Simulation summary

With r²SCAN, we obtain for tetragonal GaInP2 (space group P-4m2, No. 115) (lattice parameters set to InGaAs2 values) a bulk elastic modulus of 45 GPa.

Calculations on cubic AlFeLa2O6 (space group Fm-3m, No. 225) with PET-OMat-S (machine-learned potential) (remark: not the ground state) yield a V/N of 11 Å3/atom.

With HSE06@PBE, we obtain for tetragonal MgO3Zn2 (space group I-4m2, No. 119) (under biaxial strain of +1% in the (100) plane) a theoretical Eg of 3.2 eV. Experimentally, MgO3Zn2 (alloy, P63mc) has a band gap of 3.99 eV (film, optical transmission).

With PET-OMAD-S (machine-learned potential), we obtain for hexagonal AuGeSc (space group P63mc, No. 186) (under biaxial strain of +3% in the (11-20) plane) a V/N of 19 Å3/atom. As measured, unstrained AuGeSc (P63mc) has a volume of 18.34 Å³/atom (diffraction).

Calculations on Ti3Mo5N8 (space group Pmm2) (-1.5% uniaxial strain along [001]) with r²SCAN yield a maximum first-shell bond length around titanium of 2.200 Å and a strain averaged over the two transverse directions of 0.344 %.

Calculations on orthorhombic NaNbO3 (space group Amm2, No. 38) with r²SCAN yield a heat of formation of -2.8 eV per atom. As measured, NaNbO3 (Pbcm) has a formation enthalpy of -1315.9 kJ/mol (298 K).

With PW91, we obtain for tetragonal O4ScTa (space group P-4m2, No. 115) (lattice parameters set to YTaO4 values) a theoretical Eg^dir of 2.720 eV.

Calculations on monoclinic BaBi4CaMg4 (space group P2/m, No. 10) with PET-OMat-S (machine-learned potential) yield a bulk elastic modulus of 32 GPa.

With PBE+D3(BJ), we obtain for InAlO3 (space group P63/mmc) a me* of 0.27 m₀.

With PBE, we obtain for rhombohedral AsGa2In3Sb4 (space group R3m, No. 160) a heat of formation of -0.1 eV per atom.

Calculations on double perovskite La2MgO6Ti with LDA yield a V/N of 12 Å3/atom. As measured, it has a volume of 12.10 Å³/atom (diffraction).

Calculations on MoSSe (space group P-6m2) (at 1 GPa) with PET-OMAD-S+D3(BJ) (machine-learned potential) (remark: without LO-TO splitting) yield a highest Γ-point phonon frequency of 454 cm-1. Measurements on MoSSe (Janus 2H-type monolayer, P3m1) find a highest zone-centre phonon of 444 cm⁻¹ (monolayer, 10 K, Raman).

With r²SCAN, we obtain for ZnNiTe2 (space group P-3m1) a density of states N(E) averaged over approximately EF ± 0.2 eV of 0.586 states/eV per atom and a Fermi-surface average of vF of 5.989 10⁵ m/s.

With LDA, we obtain for tetragonal FeMnNi3Pd3 (space group P4mm, No. 99) a density of states N(E) averaged over approximately EF ± 0.2 eV of 0.754 states/eV per atom, a spin polarization near the Fermi level of -30.75 % and a maximum spin magnetic moment on a single atom of 3.507 μB.

With PBE, we obtain for B2 AlRu (2.5 GPa) a density of states N(E) averaged over approximately EF ± 0.2 eV of 0.792 states/eV per atom, a Fermi-surface average of vF of 5.562 10⁵ m/s, an orientationally averaged unscreened plasma frequency of 7.761 eV and an orientationally averaged ρλ figure of merit of 5.582 10⁻¹⁶ Ω m².

Calculations on fluorite CaF2 with GW (G0W0 from PBE) yield a theoretical Eg of 10.4 eV. In the lab, CaF2 (Fm-3m) shows a band gap of 12.0 eV (fluorite).